Computed values

Compound  Space group  System  Method  Result  experiment
tetragonal YCoIn5  P4/mmm  -  r2SCAN  volume 22.0 Å³/atom  -
orthorhombic Ni4ZnAl3  Pmmm  -  r2SCAN  volume 11.7 Å³/atom  -
InGa3O6  P-1  -  HSE06  calculated band gap 3.76 eV  In0.5Ga1.5O3 (alloy, monoclinic beta-Ga2O3 type (dominant), C2/m): band gap 4.55 eV (film)
tetragonal MgAl2GeN4  I-4  -  r2SCAN  formation energy -1.13 eV/atom  -
scheelite-type TbCrO4  -  -  r2SCAN+U  density 6.43 g/cm³; energy above competing phases 10 meV/atom  -
orthorhombic Hf6TcFe5  Immm  -  r2SCAN  calculated band gap 0.00 eV  -
tetragonal Rb3TlF6  I4/mmm  -  r2SCAN  density 4.21 g/cm³; energy above competing phases 103 meV/atom; cohesive energy 3.51 eV/atom  -
orthorhombic AgMg2InSe4  Pmn2_1  -  r2SCAN+rVV10  formation energy -0.97 eV/atom  -
monoclinic RuAsTe  P2_1/c  -  G0W0 with spin-orbit coupling  calculated band gap 0.56 eV  -
tetragonal Ta5Ge3  I4/mcm  -  r2SCAN  shear modulus 107 GPa; Young's modulus 275 GPa  -
orthorhombic HfZr2Ni  Cmcm  double counting: fixed, bands: r2scan, kelvin: 600  r2SCAN+DMFT at 600 K with a fixed double counting  magnetic ions' share of the states at the poorer edge of the gap by DMFT, taken as 0 if there is no gap or a wide band sets it 0.00 %  -
tetragonal CaRhBi2  P4/nmm  (1 0 0) surface  r2SCAN  work function 3.74 eV  -